Calculated properties

BeHgS2 (P-4m2) was studied in DFT (PBEsol), where its conduction-band effective mass equals 0.16 m0.
Within DFT (PBEsol), face-centered cubic Au is found to have a crystal density of 19.25 g/cm^3, a nearest-neighbor distance averaged over all atoms of 2.886 angstrom, an a of 4.081 angstrom and an average nearest-neighbor distance at the 12-coordinate Au site of 2.886 angstrom. In experiments on it, the density is 19.3 g/cm³ (native gold) and a = 4.08 Å (fcc).
Within r2SCAN meta-GGA, CuAg3Br4 (Pm-3m) is found to have a calculated E_gap of 0.50 eV.
YNiSb (F-43m) (+1.5% [001] uniaxial strain) was studied in PET-OMat-S (machine-learned potential), where its average κ_L at 300 K equals 7.543 W/(m K), its lattice thermal conductivity κ_⊥ (normal to c) at 300 K equals 7.784 W/(m K), its c-axis κ_lat at 300 K equals 7.060 W/(m K) and its mean phonon thermal conductivity κ_ph at 300 K, excluding phonon-isotope scattering equals 7.738 W/(m K). Experiment gives unstrained YNiSb (F-43m) a thermal conductivity of 2.3 W/(m K) (300 K, lattice part).
NbCu (P63/mmc) was studied in vdW-DF2, where its elastic constant C11 equals 144.2 GPa, its elastic constant C12 equals 150.8 GPa, its elastic constant C13 equals 110.2 GPa, its elastic constant C33 equals 172.6 GPa and its elastic constant C44 equals 49.52 GPa.
L12 TaIr3 (Pm-3m) was studied in DFT (PBEsol) (remark: without LO-TO splitting), where its maximum zone-center phonon frequency (no LO-TO splitting) equals 179 cm-1.
Within r2SCAN meta-GGA, zircon-type CaCrO4 is found to have a calculated minimum direct energy gap of 2.530 eV.
Within DFT (PBEsol), ScGaAlN3 (P3m1) is found to have a Debye temperature from elastic wave velocities of 813.8 K.
Y2SbP (P4/mmm) was studied in DFT-LDA, where its density of states N(E) averaged over approximately E_F ± 0.4 eV equals 0.139 states/eV per atom and its mixing enthalpy with respect to Fm-3m YSb and Fm-3m YP equals 111.6 meV atom⁻¹.
Within DFT (PBEsol), cubic Cs2AgSbCl6 is found to have a cell volume per atom of 29.5 Å^3/atom. Experimentally, Cs2AgSbCl6 (Fm-3m) has a volume of 30.32 Å³/atom (213 K, diffraction).
rock-salt BaS (Fm-3m) (at 4 GPa) was studied in DFT (PBE), where its cell volume per atom equals 30.6 Å^3/atom. As measured, BaS (Fm-3m) at ambient pressure has a volume of 32.58 Å³/atom (diffraction).
VWCO (R3m) was studied in r2SCAN meta-GGA, where its crystal density equals 10.61 g/cm^3, its nearest-neighbor distance averaged over all atoms equals 2.074 angstrom, its a equals 3.088 angstrom, its c equals 14.94 angstrom and its average nearest-neighbor distance at the 6-coordinate O site equals 2.337 angstrom.